Calculations on a V_O^0 center in ZrO2 [P42/nmc] (simulation box of 24 atoms) with PBE0@PBE yield a theoretical largest gap near EF of 3.717 eV and a theoretical HOMO-LUMO energy gap ΔEHL of 2.706 eV. As measured, undoped ZrO2 (tetragonal, P42/nmc) has a band gap of 5.8 eV.
Calculations on a Sn_Sc center in TlScS2 [P63/mmc] ((0001)-oriented, in-plane biaxial strain of +1%, 1 of 8 sites doped) with HSE03 (remark: doubtful) yield a theoretical largest gap near EF of 0.377 eV, a net spin magnetisation per cell of 0.500 μ_B and a max. atomic spin moment ms of 0.095 μ_B. In the lab, undoped TlScS2 (P63/mmc) shows a band gap of 1.51 eV (optical).
With PBE, we obtain for a V_N^0 center (site 3 of 6) in GaAl2N3 [Cm] (simulation box of 36 atoms) a theoretical largest gap near EF of 2.622 eV and a theoretical HOMO-LUMO energy gap ΔEHL of 0.000 eV. In the lab, GaAl2N3 (alloy, P63mc) shows a band gap of 4.87 eV (film, optical transmittance and reflectance).
Calculations on a neutral Ta vacancy (6-fold site) in LaAlTa2O8 [C2] (36-atom cell) with RPBE yield a theoretical largest gap near EF of 2.583 eV and a theoretical HOMO-LUMO energy gap ΔEHL of 0.000 eV.
Calculations on a Bi_Si center (site 2 of 2) in SiO2 [I-4m2] (with 20% bismuth) with HSE06 yield a theoretical largest gap near EF of 3.908 eV, a theoretical HOMO-LUMO energy gap ΔEHL of 1.527 eV, a net spin magnetisation per cell of 1 μ_B and a max. atomic spin moment ms of 0.208 μ_B. When undoped SiO2 (phase not stated) is measured, the band gap is 9.0 eV (300 K).
Calculations on BiSb3Se2Te4 [P1] with HSE06 yield a theoretical largest gap near EF of 0.364 eV and a theoretical HOMO-LUMO energy gap ΔEHL of 0.364 eV.
Calculations on HfZrO4 [P-4m2] with PBE yield a theoretical largest gap near EF of 4.263 eV and a theoretical HOMO-LUMO energy gap ΔEHL of 4.263 eV.
Calculations on a Vac_V^0 center in β-Mn2V2O7 [C2/m] (simulation box of 33 atoms) with HSE06 (remark: not the ground state) yield a theoretical largest gap near EF of 2.414 eV, a theoretical HOMO-LUMO energy gap ΔEHL of 2.414 eV, a net spin magnetisation per cell of 25 μ_B and a max. atomic spin moment ms of 4.176 μ_B. When undoped Mn2V2O7 (beta, monoclinic thortveitite-like, C2/m) is measured, the band gap is 1.75 eV (powder, UV-vis diffuse reflectance).
With PBE0@PBE, we obtain for an O_i^0 center in alpha-Ga2O3 (simulation box of 40 atoms) a theoretical largest gap near EF of 4.632 eV and a theoretical HOMO-LUMO energy gap ΔEHL of 4.632 eV. In experiments on undoped Ga2O3 (α, corundum, R-3c), the band gap is 5.1 eV.
With AM05, we obtain for rh-In2O3 a theoretical largest gap near EF of 1.204 eV and a theoretical HOMO-LUMO energy gap ΔEHL of 1.204 eV. When it is measured, the optical gap is 3.7 eV (corundum (α)).
With HSE06, we obtain for a V_Sc^0 center in α-ScHO2 (simulation box of 32 atoms) a theoretical largest gap near EF of 2.814 eV, a theoretical HOMO-LUMO energy gap ΔEHL of 1.415 eV, a net spin magnetisation per cell of 1 μ_B and a max. atomic spin moment ms of 0.602 μ_B.
With HSE06+D3(BJ), we obtain for an Au_Cd center (site 4 of 4) in Cd4S3Se [P3m1] (with 25% gold) a theoretical largest gap near EF of 0.470 eV and a theoretical HOMO-LUMO energy gap ΔEHL of 0.000 eV.
Calculations on a B_Si center in 3C-SiC [F-43m] (sublattice concentration 1/16) with r2SCAN yield a theoretical largest gap near EF of 1.697 eV and a theoretical HOMO-LUMO energy gap ΔEHL of 0.000 eV. Experimentally, undoped SiC (3C, F-43m) has a band gap of 2.39 eV.
With PBE+D3(BJ), we obtain for an In_Ga^0 center (site 7 of 7) in InGa7Se8 [P3m1] (simulation box of 48 atoms) a theoretical largest gap near EF of 0.663 eV and a theoretical HOMO-LUMO energy gap ΔEHL of 0.663 eV.
With LDA, we obtain for a H_O center (site 1 of 3) in Sn3GeO8 [Immm] (sublattice concentration 1/16) a theoretical largest gap near EF of 1.356 eV and a theoretical HOMO-LUMO energy gap ΔEHL of 0.000 eV.
Calculations on InGaN2 [P-4m2] with HSE06@PBE yield a theoretical largest gap near EF of 1.355 eV and a theoretical HOMO-LUMO energy gap ΔEHL of 1.355 eV. In experiments on In0.5Ga0.5N (alloy, wurtzite, P63mc), the band gap is 1.75 eV (film, 295 K, optical absorption).
Calculations on a V_Zn^0 center in ZnCd3O4 [P-43m] (simulation box of 32 atoms) with HSE06+D3(BJ)-ATM yield a theoretical largest gap near EF of 0.977 eV, a theoretical HOMO-LUMO energy gap ΔEHL of 0.000 eV and a max. atomic spin moment ms of 0.384 μ_B. As measured, undoped ZnCd3O4 (alloy, Fm-3m) has an optical gap of 2.8 eV.
Calculations on a Sn_Sb center in pyrargyrite (Ag3SbS3) (sublattice concentration 1/6) with HSE06+D3(BJ) yield a theoretical largest gap near EF of 1.301 eV, a theoretical HOMO-LUMO energy gap ΔEHL of 0.000 eV and a max. atomic spin moment ms of 0.043 μ_B. In experiments on undoped Ag3SbS3 (pyrargyrite, R3c), the band gap is 1.84 eV (powder, diffuse reflectance spectroscopy).
With GFN1-xTB (tight binding), we obtain for a V_N^0 center (site 8 of 8) in HfGeSi4N8 [Pm] (simulation box of 42 atoms) a theoretical largest gap near EF of 1.552 eV and a theoretical HOMO-LUMO energy gap ΔEHL of 0.000 eV.
Calculations on CdZn3S3Se [Cm] (ε_biaxial = +1.6%, strain plane (001) in the ordered-cell basis) with HSE03 yield a theoretical largest gap near EF of 2.337 eV and a theoretical HOMO-LUMO energy gap ΔEHL of 2.337 eV.
Calculations on Ga2AlSb3 [Pm] with PBEsol yield a theoretical largest gap near EF of 0.306 eV and a theoretical HOMO-LUMO energy gap ΔEHL of 0.306 eV.
With LDA, we obtain for a Ga_Cd center (next to 1 S and 3 Se) in Cd2SSe [P3m1] (sublattice concentration 1/18) a theoretical largest gap near EF of 0.653 eV and a theoretical HOMO-LUMO energy gap ΔEHL of 0.000 eV.
Calculations on a V_N^0 center in Ge3N4 [I-43d] (simulation box of 28 atoms) with PBEsol (remark: doubtful) yield a theoretical largest gap near EF of 0.950 eV.
With r2SCAN, we obtain for a P_S center in CdZnSeS [Pmm2] (sublattice concentration 1/8) a theoretical largest gap near EF of 1.461 eV and a theoretical HOMO-LUMO energy gap ΔEHL of 0.000 eV. When Cd0.5Zn0.5S0.5Se0.5 (wurtzite, P63mc) is measured, the band gap is 2.45 eV (film, 300 K, optical transmission).